DFT results

Task: estimate the PBE result for GaAlBN$_{3}$ (P3m1, #156).
Answer: theoretical lowest direct band-gap energy E$_{dir}$ 3.231 eV

Task: estimate the GFN1-xTB (tight binding) result for Nb$_{2}$Se$_{3}$ (P2$_{1}$/m, #11) ((001) biaxial strain, ε$_{∥}$ = -1.5%, ε$_{⊥}$ = 0).
Answer: mean density of states in a window of roughly ±0.2 eV centred on E$_{F}$ 0.870 states/eV per atom, elastic strain energy 2.642 meV/atom and half-trace of the in-plane stress tensor (compression negative) -2.140 GPa

Q: What does PBEsol give for HfGeSi$_{4}$N$_{8}$ (Pm, #6)?
A: The lattice parameter along the a axis is 7.803 Å, the b-axis length is 3.015 Å, the cell parameter along the c axis is 7.827 Å, the theoretical density is 4.822 g/cm^3, the avg. NN distance r$_{NN}$ is 1.761 Å and the angle β between the conventional lattice vectors a and c is 117.2 °.

Task: estimate the PBEsol result for ZrGeO4 (P321) (at 0.5 GPa).
Answer: theoretical lowest direct band-gap energy E$_{dir}$ 3.812 eV

Q: What does r2SCAN+rVV10 give for AuCu$_{2}$In (F$\bar{4}$3m, #216)?
A: The theoretical electronic band gap is 0.00 eV.

Q: What does vdW-DF-cx give for Al2Mn (Fm-3m)?
A: The formation energy per atom is 0.14 eV atom⁻¹.

Task: estimate the LDA result for Ru$_{6}$AgNi (P$\bar{6}$m2, #187) (using the Co$_{6}$AgNi cell parameters).
Answer: theoretical electronic band gap 0.00 eV

Task: estimate the AM05 result for Sn$_{4}$CuAu$_{3}$ (P$\bar{3}$m1, #164) (biaxially strained by +1% in the (0001) plane).
Answer: mean atomic volume 22.0 Å³ per atom

Task: estimate the LDA result for La$_{2}$FeAlO$_{6}$ (P4/mmm, #123).
Answer: magnetization M 0.22 μ_B/atom

Q: What does PBEsol give for Ni$_{3}$Cu$_{4}$ (C2/m, #12) (under uniaxial strain of +0.5% in the [010] direction)?
A: The magnetization M is 0.03 μ_B/atom.

Task: estimate the GFN1-xTB (tight binding) result for WMoS$_{2}$Se$_{2}$ (Pm, #6) (biaxially strained by -3% in the (001) plane) (remark: doubtful: it relaxed to a cell whose proportions differ from the given one's by over 8%).
Answer: conduction-band effective mass 0.65 m_e

Task: estimate the r2SCAN result for InN.
Answer: C$_{44}$ 50.56 GPa, ν$_{H}$ 0.323, theoretical Vickers hardness (H$_{v}$, empirical model) 8.507 GPa, aggregate compressional wave velocity V$_{P}$ 5.600 km/s, isotropic aggregate V$_{S}$ 2.866 km/s and Debye characteristic temperature from elastic data 382.6 K
Experiment gives it a nanoindentation hardness of 8.8 GPa (295 K, nanoindentation on the basal faces) and a Debye temperature of 660 K (wurtzite, calorimetric, calorimetry). Experiment gives InN (P63mc) a C44 of 55 GPa (film, grazing-incidence inelastic x-ray scattering).